First-principles data

r2SCAN run on PbFCl-type lanthanum fluoride sulfide finished: mean atomic volume = 19 Å³/atom [lab value: volume 19.09 Å³/atom (diffraction)]
r²SCAN+U run on triclinic FeTiO₃ (ferrous titanate) (P-1) finished: volumetric mass density = 4.74 g/cc, E_compound − E_competing phases = -18 meV/atom [lab value: FeTiO3 (ilmenite, R-3): density 4.788 g/cm³ (298 K, X-ray diffraction)]
r²SCAN+U run on Cs2LiMnO4 (Cmc21) finished: O₂ release energy = 4.13 eV per molecule, mass loss as O₂ in the first decomposition step = 1.6 %
r2SCAN run on CeNiAs (P-6m2) finished: formation enthalpy = -1.1 eV per atom
B3LYP run on CuNbF6 (R-3) finished: total magnetic moment per atom = 0.0 μB per atom
r²SCAN+rVV10 run on tetragonal TaVO₄ (I4₁md) finished: conduction-band-edge exchange splitting ΔE_ex = 0.84 eV
PBE run on CeMgCo4 (F-43m) finished: volumetric mass density = 7.64 g/cc, E_compound − E_competing phases = 7 meV/atom, E_coh per atom = 4.45 eV per atom, total DOS at the Fermi energy = 1.46 per eV per atom
r2SCAN run on tetragonal Tl₂TeI₂Cl₄ (I4/m) finished: volumetric mass density = 5.08 g/cc, E_compound − E_competing phases = 5 meV/atom, E_coh per atom = 2.36 eV per atom